Calculated properties

- TiSi3C4 in P3m1: MACE-MPA-0 (machine-learned potential) (remark: without LO-TO splitting) highest zone-center phonon 788 cm⁻¹
- Li8CoO6 in P63cm: DFT-LDA largest spin moment on one atom 2.815 μB
- Fe1 Ni2 Rh1 in P3m1: DFT (PBE) density 9.404 g/cm³, mean distance to the nearest neighbour 2.525 Å, lattice constant a 2.608 Å, lattice constant c 8.275 Å, mean distance from the Rh site to its 12 nearest neighbours 2.615 Å
- CaTiO3 in Amm2: GW (G₀W₀@PBE) calculated band gap 4.0 eV; vs measured: CaTiO3 (orthorhombic perovskite, Pnma): band gap 3.46 eV
- PbMg5SeTe5 in P3m1: HSE06@PBE calculated smallest direct gap 2.339 eV
- InGaPSb in P3m1, +1.2% biaxial strain in the (0001) plane: DFT (PBE) strain normal to the (0001) plane -0.470 %
- Mo1 N3 Nb2 in C2/m: SevenNet-l3i5 (machine-learned potential) (remark: doubtful: it relaxed to a cell whose proportions differ from the given one's by over 8%) formation energy -0.7 eV per atom
- Mo1 S1 Te1 in R3m: GW (G₀W₀@PBEsol) calculated band gap 0.7 eV
- Al2 Hf1 O6 Pb1 in P4/mmm, P = 2 GPa: DFT (PBEsol) lattice constant a 3.675 Å, lattice constant c 7.416 Å, density 8.881 g/cm³, mean distance to the nearest neighbour 1.977 Å, shortest distance from Hf to its first shell of neighbours 2.424 Å, longest distance from Hf to its first shell of neighbours 2.599 Å
- As1 Nb1 Ni1 P1 in Pnma: DFT (PBE) volume 15 Å³ per atom
- Co1 In1 Ni1 in P3m1: SevenNet-0 (machine-learned potential) elastic constant C11 200.7 GPa, elastic constant C12 136.7 GPa, elastic constant C13 110.9 GPa, elastic constant C33 201.3 GPa, elastic constant C44 9.49 GPa
- ordered Sc0.25Ga0.25Al0.5N in Cm: AM05 (remark: doubtful: it includes the strain energy of another functional's geometry) formation energy -1.3 eV per atom
- Fe1 Nb1 Se4 in P-6m2, biaxial ε_∥ = +1.2%, (0001) plane: rev-vdW-DF2 volume 21 Å³ per atom
- Br6 Cs2 Pb1 Zn1 in Pmm2, P = 1 GPa: r2SCAN meta-GGA calculated smallest direct gap 2.406 eV
- full-Heusler LiPd2Ge: PET-OMAD-S (machine-learned potential) lowest optical phonon at the zone centre (negative if imaginary) 132.5 cm⁻¹
- K1 O2 Sc1 in R-3m, -1.5% axial strain in the [1-100] direction: DFT-LDA volume 13 Å³ per atom
- Re1 S2 Se2 Sn1 in P3m1: DFT-LDA density of states within about 0.2 eV of the Fermi level 0.524 states/eV per atom
- 1T-SnSSe: r²SCAN+D3(BJ) (remark: doubtful: it includes the strain energy of another functional's geometry) formation energy -0.5 eV per atom
- ordered Al0.5In0.5GaO3 in R3: MACE-MPA-0+D3(BJ) (machine-learned potential) volume 10 Å³ per atom
- C1 Hf2 N3 Si1 Ti3 in Imm2, P = 3 GPa: PET-OMAD-S (machine-learned potential) volume 12 Å³ per atom
- Nb1 O2 in Pa-3: SevenNet-l3i5 (machine-learned potential) shear modulus (Hill average) 58.74 GPa, Young's modulus (Hill average) 162.2 GPa, elastic constant C11 310.3 GPa, elastic constant C12 183.9 GPa, elastic constant C44 55.97 GPa, Poisson's ratio (Hill average) 0.380; vs measured: Nb1 O2 (tetragonal, I41/a): shear modulus 97.19 GPa (296 K, Hill average from single-crystal constants, ultrasonic pulse), Poisson's ratio 0.319 (296 K, Hill average from single-crystal constants, ultrasonic pulse)
- SbTaS2Se2 in P-6m2, -0.5% uniaxial strain along [11-20]: PBE+D3(BJ) mean transverse strain 0.121 %
- Al1 Bi1 La2 O6 in P4/mmm: DFT (PBE) (remark: doubtful: it includes the strain energy of another functional's geometry) formation energy -2.3 eV per atom
- hexagonal La2O3 in P-3m1: revPBE+D3 volume 16 Å³ per atom; vs measured: La2O3 (Ia-3): volume 18.62 Å³/atom (diffraction)
- HgSiNP in P3m1, -0.75% uniaxial strain along [11-20]: DFT (PBE) lowest optical phonon at the zone centre (negative if imaginary) 62.03 cm⁻¹
- C1 In2 S1 in P3m1: PET-OMAD-S (machine-learned potential) lowest optical phonon at the zone centre (negative if imaginary) 66.83 cm⁻¹
- O8 Ta1 Ti3 in Immm: DFT (PBE) (remark: doubtful) density of states within about 0.4 eV of the Fermi level 0.354 states/eV per atom, spin polarisation near the Fermi level 40.73 %
- fcc Cu: PET-OMat-S (machine-learned potential) shear modulus (Hill average) 48.93 GPa, Young's modulus (Hill average) 132.0 GPa, elastic constant C11 177.9 GPa, elastic constant C12 128.9 GPa, elastic constant C44 77.52 GPa, Poisson's ratio (Hill average) 0.349; vs measured: shear modulus 45 GPa (fcc), Young's modulus 117 GPa (hard temper), C11 168.4 GPa (single crystal, 300 K, adiabatic), C12 119.9 GPa (single crystal, 298 K), C44 75.7 GPa (single crystal, 298 K), Poisson's ratio 0.35 (fcc)
- Ge1 N2 Zn1 in R3m: PET-OMat-S+D3(BJ) (machine-learned potential) bulk modulus 149 GPa
- Pb1 Te1 in Fm-3m: r2SCAN meta-GGA volume 35 Å³ per atom; vs measured: volume 33.36 Å³/atom (120 K, diffraction)
- C1 Si1 in P6_3/mmc, P = 2 GPa: HSE06 hybrid DFT calculated smallest direct gap 1.310 eV; vs measured: C1 Si1 (3C, F-43m) at ambient pressure: smallest direct gap 6.0 eV (298 K)
- Bi3SbTe6, sheet, +2% uniaxial strain along a shortest lattice vector, other dimensions held: r2SCAN meta-GGA energy relative to the unstrained cell 2.190 meV/atom, uniaxial stress, positive in tension 1.101 N/m